First-principles data

Compound, Symmetry, System, Functional, Remark, Ionization potential (IP) [eV], experiment
AlInScN3, P3m1, "(11-20) slab, 7.9 Å thick film", GGA-PBE, -, 4.08, -
BeCl2, P-3m1, "sheet, 3 layers", HSE06, -, 8.48, -
Al6P3As2Sb, C2, "(100) surface, 6.0 Å film", LAK, -, 5.46, -
HfGeO4, Cmmm, "(100) surface, 16.5 Å film", GGA-PBE, -, 7.72, -
Bi2O2Te, I4/mmm, "(100) surface, 3.9 Å film", LDA, -, 4.87, -
K6Cl5Br, P2/m, "(110) surface, 7.9 Å film", GGA-PBE, -, 5.30, -
ordered WS1.5Se0.5, Pm, "sheet, 2-layer slab", rev-vdW-DF2, doubtful, 5.45, -
orthorhombic GeS, -, "sheet, 1-layer slab", rev-vdW-DF2, -, 5.14, "GeS (orthorhombic layered, Pnma): ionisation energy 5.74 eV (XPS)"
CdCl2, R-3m, "sheet, 2-layer slab", HSE06@PBE, -, 8.94, -
AlZnScO4, R3m, "(11-20) slab, 8.0 Å thick film", HSEsol, -, 6.95, -
LaTaN2O, Fmmm, "(110) surface, 5.6 Å film", GGA-PBEsol, -, 4.11, -
ordered W0.5Mo0.5STe, Cm, "sheet, 1-layer slab", rev-vdW-DF2, -, 5.27, -
YKS2, R-3m, "(11-20) slab, 8.1 Å thick film", r²SCAN, -, 4.90, -
SiSn, Cm, "(010) surface, 8.4 Å film, hydrogen-capped", GGA-PBEsol, -, 4.55, -
zinc-blende GaN, F-43m, "(110) surface, 8.0 Å film", GGA-PBE, -, 5.72, GaN (P63mc): ionisation energy 7.5 eV (p-type; sum of electron affinity and band gap)
SnCs2BrCl5, I4mm, "(100) slab, 14.8 Å thick film", HSE06, -, 7.93, -
HfO2, Pca21, "(100) slab, 5.3 Å thick film", GGA-PBE, -, 7.27, -
ordered In0.5Ga0.5S0.5Se0.5, P3m1, "sheet, 4-layer slab", LDA, -, 5.79, -
ordered GeS0.25Se0.75, -, sheet, r²SCAN, -, 4.34, -
Ge2Sb2Se5, P-3m1, "sheet, 1 layer", rev-vdW-DF2, -, 5.48, -
In2NP, P3m1, "(11-20) slab, 7.8 Å thick film", LDA, -, 5.49, -
Al2AsBi, P3m1, "(11-20) surface, 6.4 Å film", GGA-PBE, -, 4.68, -
Sb2Te3, R-3m, "sheet, 2-layer slab", PBE+D3(BJ), -, 4.65, -
ordered Cd0.5Hg0.5Se, P3m1, "(11-20) slab, 4.4 Å thick film", r2SCAN+D4, -, 5.95, -